Simulation summary

crystal & space group & system & observed & theory & remark & computed band gap [eV] \\
\hline
Cu$_2$GaMg$_3$Y$_3$ (10$\bar{1}$0) & P$\bar{6}$2m & 6.4 Å film & - & r²SCAN & - & 0.0 \\
MgNd$_2$O$_6$Ti & P2$_1$/c & - & - & HISS & - & 5.7 \\
Mo4CoGaSe5S3 & Cm & - & - & TASK & doubtful: the cells may differ in a second way, such as a distortion that only some of them made, so their differences needn't come from the stated change & 0.6 \\
Co$_2$Sb$_3$ (10$\bar{1}$1) & R$\bar{3}$c & 7.9 Å film & - & HSE06 & - & 0.0 \\
Sc2InAl2N5 & Imm2 & (010) surface, 4.4 Å film & - & HSE12 & - & 3.0 \\
SSb$_2$Se$_2$ & Cm & - & SSb2Se2 (alloy, Pnma): band gap = 1.25 eV (nanostructure, optical absorption) & HSEsol & - & 0.8 \\
Au$_4$In (100) & I4/m & 9.9 Å film & - & HSE06 & - & 0.0 \\
Al$_3$RuTi$_2$ & P6$_3$/mmc & - & - & HISS+SOC & - & 0.0 \\
Ag$_2$CuMg (110) & Fm$\bar{3}$m & 8.9 Å film & - & HSE12s & - & 0.0 \\
Ni$_4$O$_5$Zn (001) & Immm & 14.6 Å film & - & HSE06 & not the ground state & 1.9 \\
BaMgPb & P4/nmm & - & - & HSE12 & - & 0.0 \\
SbSc$_2$Te (110) & P4/mmm & 5.8 Å film & - & LDA & - & 0.0 \\
AgF$_2$H (11$\bar{2}$0) & R$\bar{3}$m & 9.2 Å film & - & HSE06@PBE & - & 3.8 \\
LaPtGe2 & Cmcm & (001) surface, 11.0 Å film & - & SG4 & - & 0.0 \\
Ca$_2$InPt$_2$ (010) & C2/c & 8.5 Å film & - & HSE06 & - & 0.0 \\
Ag$_3$Cu$_2$ & I4/mmm & - & - & HSE12s & - & 0.0 \\
CuY$_3$Zn$_2$ (110) & P4/mmm & 9.8 Å film & - & HSE12 & - & 0.0 \\
TaNiP & Pnma & (010) surface, 5.3 Å film & - & HSE06 & - & 0.0 \\
Cd$_2$Sr & - & (110) slab, about 11 Å thick, with Mg for the outermost Cd & - & HSE12 & - & 0.0 \\
BrCl$_4$HfITl$_2$ & Cm & - & - & HSE06 & - & 3.9 \\
Co$_2$SnZr$_2$ (100) & Cmmm & 7.7 Å film & - & PBEsol & - & 0.0 \\
TiTaMnIr & - & (110) film, about 9 Å thick, with Pd for the outermost Ir & - & HISS & - & 0.0 \\
Hf$_3$S$_2$Se$_3$Te & Cm & - & - & LDA & - & 0.0 \\
Ru$_5$Si$_4$Ta & P4/mmm & - & - & HLE17 & - & 0.0 \\
BiCo$_4$In$_4$SbSn$_2$ & Pm & - & - & PBEsol & - & 0.0 \\
ScSeS & P-1 & (100) surface, 11.2 Å film & - & HSE06 & - & 1.6 \\
Fr$_2$I$_5$Tl$_3$ (010) & C2/m & 10.1 Å film & - & HSE06 & - & 3.7 \\
AuCdKS$_2$ (010) & P2/c & 10.7 Å film & - & HISS & - & 3.5 \\
GaNi$_4$Ta (100) & C2/m & 4.2 Å film & - & HISS & - & 0.0 \\
PdTl$_2$ (101) & I4/mcm & 10.9 Å film & bulk PdTl2 (C16, I4/mcm): band gap = 0 eV (a metal, no gap) & HSEsol+SOC & - & 0.0 \\
Au$_3$Cu$_2$Zr$_3$ (10$\bar{1}$0) & P$\bar{6}$2m & 5.9 Å film & - & HSE06 & - & 0.0 \\
AlCHf$_2$ MAX phase (10$\bar{1}$0) & P6$_3$/mmc & 11.2 Å film & - & HSE06 & - & 0.0 \\